Simulation summary

Ta4MnFe2Co3Si2 [No. 38] by r2SCAN → bulk modulus B0 234 GPa
Ag2Zn2SiO5 [No. 14] by r2SCAN → calculated E_gap 1.19 eV
Na3Li2Fe3Zr2Ti2O15 [No. 150] by HSE06 → calculated smallest direct gap 3.24 eV
Cu2IBr [No. 156] by the RPA on formation and cohesion (on r²SCAN's orbitals) → cohesive energy E_coh from ACFDT-RPA 2.56 eV atom⁻¹, compound formation energy from RPA total energies -0.35 eV atom⁻¹
manganese orthotitanate spinel [No. 227] by r²SCAN+U → density 4.53 g/cm³; vs experiment: density = 4.49 g/cm³ (β, cubic spinel, X-ray density)
Ir2Sb3O6 [No. 14], no spin by r²SCAN+rVV10 → ΔEf -0.92 eV atom⁻¹
zinc telluride (ZnTe) [No. 160] by HSE06+D3 → volume 27.5 Å³ per atom; vs experiment: ZnTe (F-43m): volume = 28.08 Å³/atom (diffraction)
Mg2Sc2Se5 [No. 12] by r²SCAN+rVV10 → calculated smallest direct gap 1.74 eV
BaHfAg4 [No. 191] by r2SCAN → density 8.48 g/cm³, energy relative to competing phases 182 meV atom⁻¹, cohesive energy 3.32 eV atom⁻¹, density of states at the Fermi level 0.96 per eV per atom
PdBe2 [Fd-3m] by PBEsol → magnetic moment 0.00 μB per atom
rocksalt titanium monocarbide by r2SCAN → bulk modulus B0 264 GPa; vs experiment: bulk modulus = 242 GPa (cubic, polycrystal, 293 K)
CuSeS3 [No. 5] by r²SCAN+rVV10 → calculated smallest direct gap 0.33 eV